[DFT (r2SCAN)] ZrNb3C4 (zirconium niobium carbide) (Pm-3m): dimensionless electron–phonon coupling λel-ph = 0.993, average distance an electron travels between collisions at 300 K = 3.346 nm
[DFT (LDA)] Ca2AgInTe4 (calcium silver indium telluride) (I-42m) (remark: without LO-TO splitting): maximum zone-center phonon frequency (no LO-TO splitting) = 213 cm-1
[hybrid DFT (HSE06)] KLi2As (potassium lithium arsenide) (Pmmn): calculated direct band gap = 1.379 eV
[AM05+SOC] Ba-Sr-Mg compound Ba2SrMg (F-43m): cell volume per atom = 44.9 Å3/atom
[DFT (r2SCAN)] Be3Mg2CdSe6 (beryllium magnesium cadmium selenide) (C2): ρ = 4.203 g/cm^3, average nearest-neighbor distance = 2.357 angstrom, lattice constant a = 12.80 angstrom, b-axis lattice constant = 5.489 angstrom, lattice parameter c = 7.977 angstrom, interaxial angle β in the conventional cell = 111.1 °
[DFT (r2SCAN)] MgHg3O4 (magnesium mercury oxide) (Cmmm): cell volume per atom = 13.5 Å3/atom
[DFT (PBEsol)] Sr2LuAsO6 (Fm-3m) (remark: doubtful): hole effective mass (harmonic mean over directions) = 1.478 m0
[DFT (PBEsol)] Ni3PtSi8 (nickel platinum silicide) (Pm-3m): E_form = -0.45 eV/atom
[AM05] Au-Ag-Zn compound Au2AgZn (P4/mmm): E_form = -0.16 eV/atom
[DFT (r2SCAN)] Pt-Au compound PtAu (Pmmn): dimensionless electron–phonon coupling λel-ph = 0.386, average distance an electron travels between collisions at 300 K = 12.38 nm
[HISS] TiMnRhGe (titanium manganese rhodium germanide) (F-43m), ε_biax = -0.8% in the (001) plane: cell volume per atom = 12.8 Å3/atom
[DFT (PBEsol)] GaAl2As2Sb (Imm2), ε_biax = +1.2% in the (010) plane: frequency of the lowest Γ-point optical mode (negative values denote imaginary frequencies) = 67.92 cm-1, mean κ_lat (T = 300 K) = 26.80 W/m-K, isotopically pure lattice thermal conductivity κ_pure at 300 K, averaged over x, y and z = 27.17 W/m-K
[CHGNet 0.3.0 (machine-learned potential)] Rb2VCl3F (Immm), ε = +2.4% along [001], all other strain components zero (remark: not the ground state; without LO-TO splitting): maximum zone-center phonon frequency (no LO-TO splitting) = 303 cm-1
[PET-MAD-S 1.6+D3(BJ) (machine-learned potential)] Fr3LuF6 (francium lutetium fluoride) (I4/m): C44 = 2.14 GPa, Poisson's ratio (Voigt–Reuss–Hill average) = 0.379
[DFT (LDA)] MgIn2Cl4 (magnesium indium chloride) (C2/m): cell volume per atom = 23.5 Å3/atom
[DFT (r2SCAN)] HfSeH2 (R3m), ε_biax = -0.75% in the (0001) plane: frequency of the lowest Γ-point optical mode (negative values denote imaginary frequencies) = 171.6 cm-1
[DFT (PBEsol)] MgV2O6 (magnesium vanadium oxide) (C2/m), -1.2% uniaxial deformation along [100] (remark: doubtful: a label or description may not fit the structure that was computed): cell volume per atom = 13.0 Å3/atom; vs lab value: unstrained MgV2O6 (C2/m): volume = 11.28 Å³/atom (diffraction)
[hybrid DFT (HSE06)] Sr3Ca5As4 (strontium calcium arsenide) (C2): E_form = -0.97 eV/atom
[hybrid DFT (HSE06)] CdHg3Te4 (cadmium mercury telluride) (R3m), pressure: 1 GPa: calculated electronic band gap = 0.27 eV
[MS1] Ti3VC2As2 (P3m1): density of states N(E) averaged over approximately EF ± 0.2 eV = 0.507 states/eV per atom
[rVV10] I-Cu2WS4 (remark: without LO-TO splitting): maximum zone-center phonon frequency (no LO-TO splitting) = 436 cm-1
[MACE-MPA-0 (machine-learned potential)] LaTaO4 (lanthanum tantalum oxide) (I4_1/a): cell volume per atom = 14.5 Å3/atom; vs lab value: LaTaO4 (Cmc21): volume = 13.63 Å³/atom (diffraction)
[SCAN] HfAuIn (F-43m): cell volume per atom = 21.6 Å3/atom
[DFT (r2SCAN)] SrCd2GeSi (Fmm2): cell volume per atom = 23.2 Å3/atom